With PBEsol, we obtain for the neutral point defect V_Sr (3-fold site) in orthorhombic Sr2Si [Pnma, no. 62] (24-site supercell, μ_Sr at the Sr-rich limit) an E_f of 2.48 eV.

With SOGGA, we obtain for Pb substituting for Al (next to 6 Al, 2 Cu, 1 Mo and 3 W) in W3MoCu2Al10 [P4/mmm] (1 in 20) an electronic DOS in a window of about ±0.4 eV centered on the Fermi energy of 0.244 states/eV per atom.

With r2SCAN, we obtain for Mn2VCo6Ge3 [Immm] an incompressibility of 206 GPa.

Calculations on Sc3Pt2Zn9 [C2/m] with r2SCAN+SOC yield an electronic DOS in a window of about ±0.4 eV centered on the Fermi energy of 0.443 states/eV per atom.

With LDA, we obtain for Ni2GeSi [P21/m] an electronic DOS in a window of about ±0.2 eV centered on the Fermi energy of 0.283 states/eV per atom.

Calculations on the point defect Sn_Ga (site 2 of 2) in rhombohedral Ga2InBP4 [R3m, no. 160] (1/8 substitution) with r2SCAN yield a lattice parameter a of 3.810 Å, a cell length c of 37.57 Å, an average of the 4 shortest interatomic distances from the doping site of 2.476 Å and a relative change in volume per atom of 1.602 %.

With r2SCAN, we obtain for rhombohedral Pt6Co7 (10-11) [R-3m, no. 166] (4.0 Å thin film) a γ_surf of 2.02 J m-2.

Calculations on the neutral point defect V_Mo (next to 4 Mo and 4 Ta) in orthorhombic Mo3Ta5 [Pmm2, no. 25] (simulation box of 32 atoms) with PBEsol yield an electronic DOS in a window of about ±0.4 eV centered on the Fermi energy of 0.879 states/eV per atom.

Calculations on Co3Pd4Ni [P-6m2] with MACE-MPA-0 (machine-learned potential) yield an incompressibility of 172 GPa.

Calculations on the point defect Sb_Sn (site 1 of 2) in tetragonal Sn3AgPd12 [P4/mmm, no. 123] (1/6 substitution) with r2SCAN yield a ΔE_sub of 0.34 eV.

With r2SCAN, we obtain for orthorhombic Ga4Sr3 (100) [Immm, no. 71] (8.6 Å thin film) a mean nearest-neighbour (NN) spacing of 2.833 Å, a separation of the film's two opposite outermost atomic planes of 6.654 Å and a minimum interatomic distance of 2.431 Å.

Calculations on the neutral point defect V_O in trigonal ZnSrO2 [P3_121, no. 152] (pure-element reservoirs, 36-atom supercell) with PBEsol yield an E_f of 4.29 eV.

With r2SCAN, we obtain for triclinic Ta2Sc4B3C [P1, no. 1] an isotropic aggregate VS of 3.383 km/s and a Debye characteristic temperature from elastic data of 444.5 K.

With PET-OMat-S+D3(BJ) (machine-learned potential), we obtain for monoclinic AlPS4 [C2/m, no. 12] an average volume per atom of 19.8 Å³/atom. When AlPS4 (P222) is measured, the volume is 23.99 Å³/atom (diffraction).

With r2SCAN, we obtain for a neutral Sb interstitial in Ge2SbSe3 [P-1] (36-atom cell) an electronic DOS in a window of about ±0.4 eV centered on the Fermi energy of 0.161 states/eV per atom.

With HSE06, we obtain for titanium-site vanadium in trigonal MoTiSTe3 [P3m1, no. 156] (1/4 substitution) (remark: doubtful) a total magnetization of the cell of 1 μ_B.